With r2SCAN meta-GGA, we obtain for ScAg$_2$Al (Fm$\bar{3}$m) an average volume per atom of 17.7 Å3/atom. In the lab, ScAg2Al (Fm-3m) shows a volume of 17.68 Å³/atom (diffraction).
Calculations on WRuCuAl$_5$ (P4/mmm) with GGA-PBEsol yield a softest optical mode frequency at q = 0 (negative if unstable) of 110.7 1/cm.
Calculations on RbScS$_2$ (R$\bar{3}$m) with PET-OMAD-S (machine-learned potential) yield a compression modulus of 51 GPa.
Calculations on antifluorite Rb$_2$S with GGA-PBEsol yield an average volume per atom of 37.2 Å3/atom. Experimentally, it has a volume of 37.31 Å³/atom (diffraction).
With revPBE+SOC, we obtain for B2 NiAl (Pm$\bar{3}$m) a DOS near E$_F$ (about ±0.2 eV) of 0.419 states/eV per atom and an average band velocity magnitude at E$_F$ of 6.938 10⁵ m/s.
Calculations on TiTaC$_2$ (R$\bar{3}$m) with DFT-LDA yield a DOS near E$_F$ (about ±0.2 eV) of 0.297 states/eV per atom and an average band velocity magnitude at E$_F$ of 6.749 10⁵ m/s.
Calculations on In2PAs (R-3m) with GGA-PBEsol yield a bulk resistivity at room temperature of 28.1 μΩ cm.
Calculations on BGa$_2$AlN$_4$ (P$\bar{4}$2m) with PET-OMat-S (machine-learned potential) yield a softest optical mode frequency at q = 0 (negative if unstable) of 192.4 1/cm, a κ$_l$,avg (300 K) of 69.04 W/mK, a lattice thermal conductivity κ$_⊥$ (normal to c) at 300 K of 74.46 W/mK, a c-axis lattice thermal conductivity at 300 K of 58.21 W/mK and an average lattice thermal conductivity of the isotopically pure crystal at 300 K of 74.12 W/mK.
With GGA-PBEsol, we obtain for InAl2PAs2 (P3m1) a softest optical mode frequency at q = 0 (negative if unstable) of 47.06 1/cm, a κ$_l$,avg (300 K) of 17.35 W/mK, a lattice thermal conductivity κ$_⊥$ (normal to c) at 300 K of 20.57 W/mK, a c-axis lattice thermal conductivity at 300 K of 10.91 W/mK and an average lattice thermal conductivity of the isotopically pure crystal at 300 K of 17.37 W/mK.
With HSE06@PBE, we obtain for KBiS2 (R-3m) a computed energy gap of 2.13 eV. Measurements on KBiS2 (R-3m) find a band gap of 1.55 eV (powder, diffuse reflectance).
With GGA-PBEsol, we obtain for wurtzite CdO (P63mc) a compression modulus of 103 GPa. When CdO (Fm-3m) is measured, the bulk modulus is 150 GPa (powder, high-pressure X-ray diffraction).
Calculations on AlBP2 (R3m) with PBE0@PBE yield a computed energy gap of 1.80 eV.